[r²SCAN] TiAs₂ (100) [Pnnm, orthorhombic]: surface energy per unit area = 0.9 J/m²
[r²SCAN] NaLuTe₂ [R3̄m, rhombohedral]: E_f = -1.5 eV per atom
[r²SCAN] SrCa₂N₂ [P3̄m1, trigonal]: E_f = -0.8 eV per atom
[HSE06+D3] rhombohedral CuI [R3̄m, rhombohedral]: volume = 25 Å³ per atom [measured: CuI (F-43m): volume 27.74 Å³/atom (diffraction)]
[r²SCAN] Pt4AuInP [P4/mmm], (112) surface: surface energy per unit area = 1.1 J/m²
[r²SCAN] HfZr₂ (213̄0) [P6/mmm, hexagonal]: surface energy per unit area = 2.1 J/m²
[r²SCAN] BaW₂S₇ [C2, monoclinic]: clamped-ion permittivity ε∞ computed with the r2SCAN functional = 4.41
[r²SCAN] ScPS [Pnma, orthorhombic]: volume = 17 Å³ per atom
[r²SCAN] Cu₃Te₂ (001) [P4/nmm, tetragonal]: surface energy per unit area = 0.1 J/m²
[VASP (PBEsol with hybrid band edges)] CuI-based alloy (CuBr fraction: 10%, dopant: S, doping level: 10^18/cm³, growth temp.: 250 °C, anion share: 0.6): log10 p (cm^-3) = 18.43, acceptor level EA = 0.354 eV, compensating charge density (log10 of the value in cm⁻³) = 17.9, log₁₀ of the solubility C_sol in cm⁻³ = 17.01, supersaturation Δμ = 0.0524 eV
[learned potential, on a structure that it relaxed and DFT didn't] Ag₃SBr (100) [Fmm2, orthorhombic]: MLIP adsorption energy of CO (MLIP-relaxed structure) = -0.38 eV
[r2SCAN+rVV10] TlYO₂Br₂ [P2₁/m, monoclinic]: volume = 23 Å³ per atom
[VASP (PBEsol)] GaAs:Si ([Si] = 5×10¹⁶ cm⁻³, ε = +0.3%) (remark: the next with an even envelope): energy difference between the ground state and the next level = 9.90 meV
[r2SCAN+rVV10] LaRhP (101) [I4₁md, tetragonal]: surface energy per unit area = 1.5 J/m²
[our DFT code (PBEsol)] HfO2: polar orthorhombic HfO2 with 1 La, 1 O, 1 Y and 2 H added, and 2 Hf removed, in charge state −2, structure 9e12b0: ΔE vs. initial structure = -2.02 eV
[r2SCAN+rVV10] Li₂BaI₄ [P4/nbm, tetragonal]: volume = 37 Å³ per atom
[VASP (PBE, initial state)] HCC–Si–Si–OH dimers at −1% strain: O 1s binding energy shift = -0.25 eV, Si 2p CLS (left atom) = 0.28 eV
[r²SCAN] Na2MoO4 [Fd-3m], interstitial Na: Na–host binding energy for a single guest atom = -0.47 eV, intercalation voltage for one added Na atom = -0.47 V, relaxation volume of one Na interstitial = 52.2 Å3, Δμ_tot of the cell upon incorporation of a single Na atom = 1 μB
[GGA-PBE] NaPt₃ [Pm3̄m, cubic]: density = 15.94 g/cc, atomization energy per atom = 4.51 eV per atom, total density of states (TDOS) at EF = 0.68 per eV per atom
[our DFT code (PBEsol)] Ru: the Ru(0001) surface with 2 O and 1 H added, structure 2858a2: ΔE vs. initial structure = -0.36 eV
[RPBE energies in a Boltzmann average over cells with 0 to 3 CO] Ni₃Ag/Ni(111) under +2% strain at 277 °C: surface coverage of adsorbed CO = 0.27 ML
[VASP (mBJ)] wurtzite (2H) BP layer 10 µm thick with a dopant density of 2 × 10^15 cm^-3: reverse breakdown voltage = 764 V, maximum electric field at breakdown = 0.965 MV/cm, E(αn = 10⁴ cm⁻¹) = 1.18 MV/cm, electron drift velocity at breakdown = 0.991 10⁷ cm/s
[our DFT code (PBEsol)] SiO2: α-quartz with 3 O added, in charge state −2, structure ab2abc: ΔE vs. initial structure = -0.30 eV
[our DFT code (PBEsol)] Ge: germanium with 1 As added and 2 Ge removed, in charge state +1, structure 04aa50: ΔE vs. initial structure = -0.39 eV